Calculated properties

[rev-vdW-DF2] CdI2-type PdTe2: in-plane ρλ product = 12.41 10⁻¹⁶ Ω m²
[DFT-PBEsol] NaCl-type HNa: low-frequency dielectric constant = 10
[rev-vdW-DF2] Sn3Pb3C4Ge2 [P3m1], at 4.5 GPa: mean atomic volume = 20 Å3/atom
[MACE-MPA-0+D3(BJ) (machine-learned potential)] ordered MoS1.5Te0.5 [P-6m2], ε_biax = -2% in the (0001) plane: elastic strain energy = 13.71 meV atom⁻¹, mean biaxial stress (tension positive) = -6.047 GPa
[PET-OMat-S (machine-learned potential)] Cu6Zn [R-3m], +3% biaxial strain in the (0001) plane: elastic strain energy = 13.72 meV atom⁻¹, mean biaxial stress (tension positive) = 5.625 GPa
[PET-OMat-S (machine-learned potential)] RuSi2 [Fm-3m], with the lattice vectors of CoSi2: G_VRH = 21.00 GPa, VRH Young's modulus = 61.78 GPa, second-order elastic constant C11 = 378.1 GPa, second-order elastic constant C12 = 348.6 GPa, second-order elastic constant C44 = 26.63 GPa
[DFT-r2SCAN] ZrSiC2 [P63mc], -1.5% uniaxial strain along [0001] (remark: without LO-TO splitting): maximum zone-center phonon frequency (no LO-TO splitting) = 840 cm^-1
[MACE-MPA-0 (machine-learned potential)] CaO6SnSrZr [P4/mmm]: ΔEf = -2.8 eV atom⁻¹
[GW (G0W0 from PBE)] CdZnTe2 [P-4m2]: calculated band gap = 1.7 eV
[DFT-PBEsol] HINa2O [Pnma]: electron effective mass m* = 0.39 m_e
[PBE+U] BiNi2O6Sc [C2]: a = 9.881 Å, b lattice parameter = 5.466 Å, unit-cell parameter c = 9.238 Å, ∠(a, c) of the conventional cell = 113.8 °
[r2SCAN+D3(BJ)] TaPt2Te6 [C2/m], at 4.5 GPa: D(E) averaged from about 0.2 eV below to about 0.2 eV above EF = 0.441 states/eV per atom
[PET-OMat-S (machine-learned potential)] Mn3NPt [R-3m], ε_biax = +3% in the (10-10) plane: mean atomic volume = 13 Å3/atom; vs observed: unstrained Mn3NPt (Pm-3m): volume 12.53 Å³/atom (diffraction)
[rev-vdW-DF2] ordered W0.5Mo0.5SeTe [P3m1], ε_biax = +2% in the (0001) plane: mean atomic volume = 24 Å3/atom
[DFT-PBE] Pt6Ta5Ti [P2/m], at a pressure of 12 GPa: D(E) averaged from about 0.4 eV below to about 0.4 eV above EF = 0.616 states/eV per atom
[rev-vdW-DF2] Ga2B2N3As [Pmm2]: maximum first-shell bond length around nitrogen = 1.797 Å
[DFT-r2SCAN] tetragonal γ-AlLiO2, ε_biax = +1.6% in the (001) plane: harmonic average of the effective mass of holes over crystal directions = 2.616 m_e
[PBE+D3(BJ)] AgPO2 [P4mm]: D(E) averaged from about 0.2 eV below to about 0.2 eV above EF = 0.115 states/eV per atom
[DFT-PBE] SnGeS2, sheet, on the lattice of SnGeSe2: mean NN distance = 2.486 Å, geometric thickness (center to center of the outermost atoms) = 2.633 Å, average first-shell bond length around the S site = 2.791 Å
[DFT-PBEsol] HfSi3Zr [Cc] (remark: doubtful: it includes the strain energy of another functional's geometry): ΔEf = -0.7 eV atom⁻¹
[DFT-PBE] Al2SbAs [Pmn21]: ΔEf = -0.3 eV atom⁻¹
[DFT-PBEsol] westerveldite (AsFe), ε_biax = -1.5% in the (001) plane: calculated band gap = 0.0 eV; vs observed: unstrained AsFe (Pnma): band gap 0 eV (metallic, no gap)
[MACE-MPA-0 (machine-learned potential)] AlNb3 [R-3m]: ΔEf = -0.1 eV atom⁻¹; vs observed: AlNb3 (Pm-3n): formation enthalpy -77 kJ/mol (powder, 298 K, Knudsen effusion vapour pressure)
[HSE06@PBE] Ge2H2O3 [R-3], under +1.5% shear between [11-20] and [1-100]: calculated band gap = 6.0 eV
[DFT-PBE] FLi2 [P-3m1], +1.6% [11-20] uniaxial strain, lateral dimensions fixed (remark: doubtful): D(E) averaged from about 0.2 eV below to about 0.2 eV above EF = 0.138 states/eV per atom
[PET-OMAD-S (machine-learned potential)] AuCuSn2 [P-3m1], +1.5% uniaxial strain parallel to [0001]: mean atomic volume = 20 Å3/atom
[vdW-DF-cx] In2Pd [R3m] (remark: doubtful: it includes the strain energy of another functional's geometry): ΔEf = -0.2 eV atom⁻¹
[PET-OMAD-S+D3(BJ) (machine-learned potential)] ordered MoS1.25Se0.75 [Pm]: mean atomic volume = 17 Å3/atom
[LDA+U] ClINi, isolated sheet: calculated band gap = 0.7 eV
[SevenNet-0 (machine-learned potential)] Al2As6Ga5Sb [R3m]: B0 = 55 GPa
[WC] AlCuNi [F-43m]: D(E) averaged from about 0.2 eV below to about 0.2 eV above EF = 0.532 states/eV per atom, ⟨vF⟩ = 7.169 10⁵ m/s
[rev-vdW-DF2] PbZnSe2 [Cm]: electron effective mass m* = 0.15 m_e